Calculated properties

HSE06 gives CsLuO2 in R-3m a calculated band gap E_g of 3.8 eV.
PBEsol predicts that HgCdSTe in R3m has a formation energy per atom of -0.3 eV/atom.
r²SCAN+rVV10 predicts that HgO in P3221 (+4.5% biaxial strain in the (11-20) plane, other dimensions held) has a calculated lowest direct band-gap energy E_dir of 1.927 eV.
MACE-MPA-0 (machine-learned potential) predicts that Ti4TaRu3Al2 in P4mm has a formation energy per atom of -0.5 eV/atom.
DD-RSH-CAM predicts that CsLiNiF6 in P312 (lattice parameters set to CsLiPdF6 values) has a calculated lowest direct band-gap energy E_dir of 8.866 eV.
r²SCAN+D3(BJ) gives dialuminum trisulfide in C2/m ((001) biaxial strain, ε_∥ = -3%, ε_⊥ = 0) an average nearest-neighbor distance of 2.193 Å, a shortest S nearest-neighbour distance of 2.154 Å and a longest S–neighbour distance in the first coordination sphere of 2.290 Å.
HSE12 gives HfNi6Sn in P-6m2 an electronic density of states near the Fermi level (within about 0.2 eV) of 0.259 states/eV per atom.
r²SCAN+D3(BJ) predicts that B3 beryllium monosulfide has an E − E_WZ of -7.79 meV per atom.
PBEsol gives Ga2AlSb3 in P3m1 a frequency of the lowest Γ-point optical mode (negative values denote imaginary frequencies) of 28.13 cm-1.
HSE06 predicts that VIr3Al2 in P4/mmm has an electronic density of states near the Fermi level (within about 0.4 eV) of 0.321 states/eV per atom and a maximum phonon frequency at Γ (simulation cell) of 410.3 cm-1.
SOGGA predicts that Sr2H3Br in P-3m1 has a frequency of the lowest Γ-point optical mode (negative values denote imaginary frequencies) of 94.04 cm-1, a direction-averaged optical dielectric constant of 4.667 and a static refractive index n(0) averaged over directions of 2.160.
PET-OMat-S (machine-learned potential) predicts that Ca2Pd2Ru2SiGe3 in C2 has a G_VRH of 53.38 GPa, a VRH Young's modulus of 136.1 GPa, a maximum phonon frequency at Γ (simulation cell) of 338.7 cm-1, an E_mix (ref. CaPdRuGe2 and CaPdRuSi2, both I-4m2) of -0.121 meV per atom, a ν_H of 0.274 and a polycrystalline longitudinal sound velocity of 5.046 km/s.
PBEsol gives SrBi2S4 in Cmcm a formation energy per atom of -0.9 eV/atom.
PBEsol gives CaAu3B in P-6m2 an electronic density of states near the Fermi level (within about 0.2 eV) of 0.379 states/eV per atom, a free-carrier plasma energy averaged over all directions of 6.240 eV, an in-plane Drude plasma frequency of 5.162 eV, a Drude plasma energy ħω_p along the c axis of 7.969 eV, a product of resistivity and electron mean free path, averaged over directions of 11.18 10⁻¹⁶ Ω m² and a resistivity–mean free path product in the basal plane of 14.87 10⁻¹⁶ Ω m².
PBEsol predicts that BaAu2P2 in P21/m has an electronic density of states near the Fermi level (within about 0.2 eV) of 0.441 states/eV per atom.
PBE0 gives Al2SiTe in I-42d (applied [001]–[100] shear of +0.75%) a frequency of the lowest Γ-point optical mode (negative values denote imaginary frequencies) of 80.61 cm-1.
HSE06 predicts that orthorhombic osmium diboride (under biaxial strain of +2% in the (001) plane) has an atomic volume of 9 A^3/atom. Measurements on unstrained OsB2 (Pmmn) find a volume of 9.14 Å³/atom (diffraction).
PBEsol predicts that NbNiSn in P6_3/mmc has a resistivity–mean free path product in the basal plane of 21.40 10⁻¹⁶ Ω m², a product of resistivity and electron mean free path along the c direction of 12.92 10⁻¹⁶ Ω m², a ν_H of 0.335, a polycrystalline longitudinal sound velocity of 5.286 km/s, a transverse sound velocity v_t of the polycrystalline aggregate of 2.634 km/s and a Debye temperature from elastic constants of 349.1 K.
r²SCAN+rVV10+SOC gives Ca3SeTe2 in Immm (remark: doubtful) a CBM effective mass of 0.37 m_e.
PBEsol gives MoReSi in P-62m a bulk modulus of 290 GPa.
r2SCAN predicts that MgZn4Te4S in I-4 has a formation energy per atom of -0.7 eV/atom.
r²SCAN+D3(BJ) gives hydrogen in Pa-3 (at a pressure of 4 GPa) (remark: without LO-TO splitting) a top zone-centre optical mode of 4437 cm-1. Experimentally, H2 (P63/mmc) at ambient pressure has a highest zone-centre phonon of 4150 cm⁻¹ (coherent Raman spectroscopy of the Q1(0) vibron).
LDA predicts that LuNiCuZn in R3m has a formation energy per atom of -0.3 eV/atom.
HSE06 predicts that LaAgGa2Al in I-4m2 has an atomic volume of 21 A^3/atom.